Calculated properties

NbMn6Ga2Ge4 [P6/mmm, hexagonal] / r2SCAN meta-GGA / cell volume per atom: 14.1 Å^3/atom
potassium tetraselenoantimonate [R3c, rhombohedral] / r²SCAN+rVV10 / cell volume per atom: 31.4 Å^3/atom [expt.: volume 31.74 Å³/atom (diffraction)]
TaIrBe [P-62m, hexagonal] / r2SCAN meta-GGA / cell volume per atom: 13.2 Å^3/atom
PdSnTe [Pca2_1, orthorhombic] / r²SCAN+rVV10 / cell volume per atom: 23.3 Å^3/atom
Ta3As2Te2 [R3m, rhombohedral] / r²SCAN+rVV10 / cell volume per atom: 21.2 Å^3/atom
CuCo4O5 [C2/m] / r²SCAN+U / cell volume per atom: 9.7 Å^3/atom
manganese difluoride [Fd-3m, cubic] / r²SCAN+U / cell volume per atom: 32.5 Å^3/atom [expt.: MnF2 (P42/mnm): volume 13.10 Å³/atom (diffraction)]
ArAs2 [P-3m1, trigonal] / r²SCAN+D4 / cell volume per atom: 30.6 Å^3/atom
ScCo6Ge6 [P6/mmm, hexagonal] / r2SCAN meta-GGA / cell volume per atom: 12.8 Å^3/atom
tetragonal Na2ZnSnS4 / HSEsol / cell volume per atom: 24.1 Å^3/atom
CsLiS [P63/mmc] / r²SCANh / cell volume per atom: 27.7 Å^3/atom
CaPd2 [P6_3/mmc, hexagonal] / r2SCAN meta-GGA / cell volume per atom: 18.8 Å^3/atom